First-principles data

## monoclinic barium calcium niobium sulfide (Ba<sub>2</sub>CaNbS<sub>6</sub>) [#12], under 1 GPa
r²SCAN results
D(E) averaged from about 0.2 eV below to about 0.2 eV above E<sub>F</sub>: 0.715 states/eV per atom

## LaSH [P-6m2]
PBEsol+SOC results
harmonic mean of the directional hole effective masses: 0.404 m_e

## trigonal Mo<sub>2</sub>Re<sub>2</sub>S<sub>7</sub>Se [#156], under 1.5 GPa
r2SCAN+D3(BJ) results
volume per atom: 18 Å3/atom

## monoclinic molybdenum platinum selenide (MoPt<sub>4</sub>Se<sub>10</sub>) [#12]
r2SCAN+rVV10 results
mean bond length between the Mo site and its 6 nearest neighbours: 2.589 Å

## MnRhCu6 [Fmmm]
GGA-PBEsol results
calculated band gap: 0.0 eV

## tetragonal barium lanthanum manganese sulfide (BaLaMn<sub>2</sub>S<sub>5</sub>) [#123], under biaxial strain of -0.75% in the (001) plane
HSE results
largest local spin magnetic moment μ<sub>spin</sub>: 4.152 Bohr magnetons

## orthorhombic molybdenum oxide (MoO<sub>3</sub>) [#63], under biaxial strain of +1.6% in the (100) plane
ωB97X results
calculated minimum direct band gap: 6.779 eV
experimental value: MoO3 (orthorhombic alpha-MoO3, Pnma): smallest direct gap 3.2 eV (nanostructure, diffuse reflectance spectroscopy)

## B1 ClTl, under biaxial strain of +1% in the (110) plane
GGA-PBEsol results
wavenumber of the lowest-lying optical phonon at the Brillouin zone centre (negative if imaginary): 68.06 1/cm
ε<sub>∞</sub> (isotropic average): 4.611
polarization-averaged long-wavelength refractive index: 2.147
experimental value: unstrained ClTl (Pm-3m): electronic permittivity 5.1 (square of refractive index), refractive index 2.22

## tetragonal Mn-Ga compound Mn<sub>2</sub>Ga<sub>3</sub> [#83], ferromagnetic (001) planes stacked antiferromagnetically
r²SCAN results
volume per atom: 14 Å3/atom

## tetragonal CaWMnP2 [No. 119]
r²SCAN results
remark: doubtful: it relaxed to a cell whose proportions differ from the given one's by over 8%
volume per atom: 18 Å3/atom

## cubic copper manganese oxide (CuMn<sub>2</sub>O<sub>4</sub>) [#227], uudd state
DFT-LDA results
total magnetic moment per atom: 0.0 μB/atom

## tetragonal manganese iron germanide (MnFeGe<sub>2</sub>) [#123], at the lattice parameters of MnFeSi<sub>2</sub>
OFR2 results
D(E) averaged from about 0.2 eV below to about 0.2 eV above E<sub>F</sub>: 0.650 states/eV per atom
Fermi velocity averaged over the Fermi surface: 3.427 10⁵ m/s
spin polarization near E<sub>F</sub>: -44.54 %
largest local spin magnetic moment μ<sub>spin</sub>: 0.548 Bohr magnetons

## tetragonal Hf-Pd-In compound HfPd<sub>2</sub>In [#123], [100] axis strained by +1.5%, remaining dimensions unchanged
HSEsol results
D(E) averaged from about 0.2 eV below to about 0.2 eV above E<sub>F</sub>: 0.348 states/eV per atom
Fermi velocity averaged over the Fermi surface: 5.337 10⁵ m/s
strain energy E<sub>s</sub>: 2.192 meV per atom
σ (uniaxial, tension positive): 2.664 GPa

## orthorhombic Fe-Ru-Al compound FeRu<sub>3</sub>Al<sub>12</sub> [#38], ε<sub>biax</sub> = -2.25% in the (001) plane, all other strains zero
r²SCAN results
calculated band gap: 0.0 eV

## delafossite CuO<sub>2</sub>Sc [#166], ε<sub>biax</sub> = +4.5% in the (0001) plane, all other strains zero
B1WC results
calculated band gap: 3.6 eV
experimental value: unstrained CuO2Sc (3-layer polytype, R-3m): optical gap 3.88 eV (powder, UV-vis absorption spectra)

## TiCo [Pm-3m], +2% biaxial strain in the (110) plane, other dimensions held
LDA (VWN) results
total magnetic moment per atom: 0.1 μB/atom

## Nb3Cu [P4/nmm]
HSE12 results
D(E) averaged from about 0.2 eV below to about 0.2 eV above E<sub>F</sub>: 0.617 states/eV per atom

## CrW3C2N2 [P-6m2]
r²SCAN results
remark: doubtful: two programs disagree under PBEsol
Im(ñ) at 589 nm: 3.795
Im(ñ) at 193 nm: 2.437

## monoclinic Bi2TeSeS [No. 12]
DFT-LDA results
remark: doubtful: the gap is so narrow that the bands may be crossed or inverted
calculated band gap: 0.1 eV

## trigonal BiBrPo [#156], [11-20] axis strained by +3%, remaining dimensions unchanged
r2SCAN+rVV10 results
calculated minimum direct band gap: 0.890 eV

## Sc4ZnCuGa2 [P4/mmm]
r²SCAN results
volume per atom: 18 Å3/atom

## rhombohedral magnesium mercury zinc telluride (MgHg<sub>2</sub>ZnTe<sub>4</sub>) [#160]
evGW0@r2SCAN results
calculated band gap: 1.1 eV

## Mo2CdC [R3m]
PET-OMAD-S (machine-learned potential) results
volume per atom: 14 Å3/atom

## CaMnO2 [P4/mmm], spins parallel
HSE results
largest local spin magnetic moment μ<sub>spin</sub>: 3.450 Bohr magnetons

## rhombohedral potassium sodium strontium chloride (KNaSr<sub>2</sub>Cl<sub>6</sub>) [#146], under biaxial strain of -2.4% in the (10-10) plane
HSE results
volume per atom: 31 Å3/atom

## rhombohedral yttrium titanium nitride (Y<sub>5</sub>Ti<sub>3</sub>N<sub>8</sub>) [#166], uniaxial strain ε = -0.8% along [1-100]
HISS results
calculated band gap: 0.0 eV

## ScCd2Zn [Fm-3m]
DFT-LDA results
D(E) averaged from about 0.2 eV below to about 0.2 eV above E<sub>F</sub>: 0.338 states/eV per atom
Fermi velocity averaged over the Fermi surface: 7.301 10⁵ m/s

## CaHfSiO5 [C2/c]
r²SCAN results
volume per atom: 13 Å3/atom

## SnPtS4 [P2/c]
r²SCAN results
harmonic mean of the directional hole effective masses: 0.846 m_e
energy difference ΔE with respect to the Imma ordered configuration: -11.39 meV per atom

## hexagonal AsAuC<sub>2</sub>Ti<sub>4</sub> [#187], uniaxial strain ε = +4.5% along [11-20]
GGA-PBEsol results
D(E) averaged from about 0.2 eV below to about 0.2 eV above E<sub>F</sub>: 0.610 states/eV per atom
strain energy E<sub>s</sub>: 10.11 meV per atom
σ (uniaxial, tension positive): 6.664 GPa

## rhombohedral As<sub>4</sub>Co<sub>4</sub>SeTe<sub>3</sub> [#146], at the lattice parameters of Ir<sub>4</sub>As<sub>4</sub>Te<sub>3</sub>Se
GGA-PBEsol results
remark: doubtful: the gap is so narrow that the bands may be inverted
harmonic mean of the directional hole effective masses: 0.406 m_e

## trigonal LaLuGeN2O2 [P3m1, #156]
MACE-MPA-0 (machine-learned potential) results
wavenumber of the lowest-lying optical phonon at the Brillouin zone centre (negative if imaginary): 82.80 1/cm